Simulation summary

We ran MACE-MPA-0 (machine-learned potential) on Ca1 O6 Pb2 Sr1 [No. 121] (using the SrCaSn2O6 cell parameters) (remark: without LO-TO splitting) and found that its maximum zone-center phonon frequency (no LO-TO splitting) is 783 cm⁻¹.
When As6 In7 P1 [No. 146] is calculated with PBEsol (remark: without LO-TO splitting), the maximum zone-center phonon frequency (no LO-TO splitting) is 304 cm⁻¹.
When O8 Ti2 V1 W1 [No. 47] is calculated with SevenNet-l3i5 (machine-learned potential) (remark: doubtful: it relaxed to a cell whose proportions differ from the given one's by over 8%; without LO-TO splitting), the maximum zone-center phonon frequency (no LO-TO splitting) is 708 cm⁻¹.
In the lab, unstrained SrTiO3 (cubic perovskite, Pm-3m) shows a highest zone-centre phonon of 546.1 cm⁻¹ (single crystal, 300 K, FTIR reflectivity). We ran rigid-ion Morse (force field) on cubic SrTiO3 [No. 221] ([110], [001] shear strain component = +2.25%) (remark: without LO-TO splitting) and found that its maximum zone-center phonon frequency (no LO-TO splitting) is 703 cm⁻¹.
We ran MACE-MPA-0 (machine-learned potential) on Hg2 Mg1 Te3 [No. 156] (remark: without LO-TO splitting) and found that its maximum zone-center phonon frequency (no LO-TO splitting) is 235 cm⁻¹.
We ran PBE on Cd1 Hg1 Te2 [No. 156] (at 4 gigapascals) (remark: without LO-TO splitting) and found that its maximum zone-center phonon frequency (no LO-TO splitting) is 163 cm⁻¹.
We ran PET-OMat-S (machine-learned potential) on S5 Ta1 V1 [No. 107] (remark: without LO-TO splitting) and found that its maximum zone-center phonon frequency (no LO-TO splitting) is 475 cm⁻¹.
When BAl3N4 [P3m1] is calculated with PBE (remark: without LO-TO splitting), the maximum zone-center phonon frequency (no LO-TO splitting) is 1085 cm⁻¹.